* Hf2Te (C2/m): r2SCAN meta-GGA net magnetization 0.00 μB/atom
* RhTi2 (I4/mmm): r2SCAN+rVV10 average volume per atom 15.1 Å^3/atom
* BaNi2Si2 (I4/mmm): r2SCAN+rVV10 theoretical band gap 0.00 eV
* NiNbB (Cmcm), (010) facet: r2SCAN meta-GGA H adsorption energy (r2SCAN) -0.86 eV, energy of adsorption of CH3 (r²SCAN meta-GGA) 0.09 eV, atomic hydrogen adsorption energy minus CH3 adsorption energy from the r²SCAN meta-GGA -0.95 eV
* Pd5B2 (C2/c), hydrogen in an interstitial position (H_{i}): r2SCAN meta-GGA interstitial hydrogen binding energy -0.30 eV, relaxation volume Ω_rel of an interstitial hydrogen atom 2.4 Å³, Δμ_tot of the cell upon incorporation of a single H atom 0.00 Bohr magnetons
* TaS2Br2 (P-1): HSE06 hybrid DFT theoretical band gap 2.40 eV
* K on Ga in CHA-type silica with 0 Ge: our DFT code (PBE-D4) −ΔE_ads(N2) 28.9 kJ/mol, −ΔE_ads(CO2) 45.7 kJ/mol, pore limiting diameter 3.5 angstrom
* Ir2ZnSe4 (Fd-3m): HSE06 hybrid DFT theoretical band gap 1.64 eV
* Cs2WBr6 (Fm-3m): vdW-DF-cx net magnetization 0.22 μB/atom
* Pr4O4Se3 (Amm2): HSE06 hybrid DFT (remark: 4f levels left out) theoretical smallest valence-to-conduction band separation at the same k-point 2.34 eV; vs measured: band gap = 1.87 eV (diffuse reflectance)
* Tl2Sn3O7 (P-1): r2SCAN meta-GGA net magnetization 0.00 μB/atom
* GaSe, doped with 10^18.5 cm⁻³ Cd, grown at 900 °C with anion share 0.7: our DFT code (r2SCAN) log10 of the free hole concentration p in cm⁻³ 17.86, acceptor ionization energy 0.124 eV, log₁₀ solid solubility (cm⁻³) 18.47, μ − μ_sat 0.0125 eV
* Ga2In6PtO8 (Fm-3m): r2SCAN meta-GGA average volume per atom 14.8 Å^3/atom
* Hf3CsSb2 (P4/mmm), (001) facet, alternative termination: r2SCAN+rVV10 surface formation energy 0.79 J/m^2
* Tl2S (P-3m1): r2SCAN+rVV10 mass density 8.13 g/cm^3, formation energy with respect to competing phases 18 meV atom⁻¹, energy of cohesion 2.99 eV/atom, Fermi-level density of states 0.06 per eV per atom; vs measured: Tl2S (R-3): density = 8.39 g/cm³ (298 K), cohesive energy = 2.52 eV per atom (heats of formation)
* CaZn26S27 (F-43m): r2SCAN meta-GGA E_form -1.01 eV/atom
* 10^16 cm⁻³ Na-doped SnSe from growth at 320 °C and anion share 1: our DFT code (r2SCAN) log10 of the free hole concentration p in cm⁻³ 19.44, log₁₀ solid solubility (cm⁻³) 19.99, μ − μ_sat -0.561 eV
* Cs2PbB6O12 (P-3): HSE06 hybrid DFT theoretical smallest valence-to-conduction band separation at the same k-point 4.89 eV
* rhombohedral USrO4: r2SCAN+rVV10 mass density 7.94 g/cm^3, energy of cohesion 6.72 eV/atom
* GaNb2Zr3Si3 (P63/mcm): r2SCAN meta-GGA E_form -0.77 eV/atom
* ZnTe, doped with 10^17.9 cm⁻³ P, grown at 1000 °C with anion share 0.1: VASP (PBEsol) log10 of the free hole concentration p in cm⁻³ 18.36, common logarithm of the compensating charge per cubic centimetre 14.73, log₁₀ solid solubility (cm⁻³) 20.41, μ − μ_sat -1.13 eV
* Si2O3Cl2 (P321): HSE06 hybrid DFT theoretical smallest valence-to-conduction band separation at the same k-point 7.38 eV
* ordered Cs0.5Li1.5Pt3 (P6/m), (10-12) facet: r2SCAN meta-GGA surface formation energy 0.90 J/m^2
* LaBaBrF4 (R3m): r2SCAN+D3 mass density 5.37 g/cm^3, formation energy with respect to competing phases 78 meV atom⁻¹